crystal	symmetry	case	method	remark	magnetic moment per atom [Bohr magnetons per atom]	lab value
CoRuGeSi	P2₁, #4	(100) facet, 9.2 Å thick layer	DFT-r2SCAN	-	0.10	-
CrPCl	P3m1	sheet, 2 layers	rev-vdW-DF2	-	0.67	-
ordered Hf₀.₅Ti₀.₅Si	-	(010) thin film, ≈10-Å-thick layer with the outermost Hf substituted by Ta, indices in the ordered crystal's lattice basis	RPBE	-	0.06	-
CoAg	P-6m2	(11-20) surface, 6.7 Å film	DFT-PBE	-	0.85	-
L12 Fe3Pt	Pm-3m	(111) surface, 8.6 Å film	DFT-PBE	-	2.22	-
Pt₃Fe₃SbAs₂	P-62m, #189	-	WC	-	0.90	-
RhCo	R-3m	(10-10) surface, 5.3 Å film	DFT-PBE	-	1.38	-
hcp cobalt	-	-	DFT-PBEsol	-	1.56	saturation moment per atom 1.7 μB (hcp)
Fe2CoPd	Cmcm	(001) surface, 8.1 Å film	DFT-PBEsol	-	1.98	-
NiMnAs	F-43m, #216	(110) facet, 6.0 Å thick layer	DFT-PBE	-	1.33	-
VB2	-	(11-20) film, about 8 Å thick, with Cr for the outermost V	DFT-PBE	-	0.17	-
VCr₂As₂I₂	C2/m, #12	-	DFT-PBE	-	1.29	-
Cu₂Co	I4/mmm, #139	(001) facet, 22.5 Å thick layer	DFT-PBE	-	0.55	-
AlNiCoRu	F-43m, #216	-	DFT-PBEsol	-	0.47	-
CrHf₃N₄	P4/mmm, #123	-	DFT-PBEsol	-	0.33	-
Sr3CdIrO6	R-3c	-	DFT-r2SCAN	-	0.09	-
Fe₂CaP₂	-	(101) thin film, approximately 7 Å thick, with Sb on the outermost P sites	DFT-PBE	-	0.39	-
gadolinium oxyselenide	P-3m1, #164	-	DFT-PBE	-	2.80	-
GeCrTe₃	R-3, #148	two-dimensional (2D) nanosheet, 1 layer thick	DFT-HSE06	-	0.60	-
half-Heusler BiPtGd	-	-	DFT-PBE	-	2.33	saturation moment per atom 2.167 μB (single crystal, in a saturating field, 1.4 K, high-field magnetisation)
Co₄Mn₂WMoP₄	Pm, #6	-	DFT-r2SCAN	-	0.76	-
HfVSe4	P2/m	sheet, 1 layer	DFT (LDA)	-	0.16	-
MgCoO2	Pmn21	(100) surface, 4.9 Å film	PBE+U	not the ground state	0.75	-
brucite-type H₂FeO₂	-	two-dimensional (2D) nanosheet, 3 monolayers	DFT-HSE06	-	0.80	-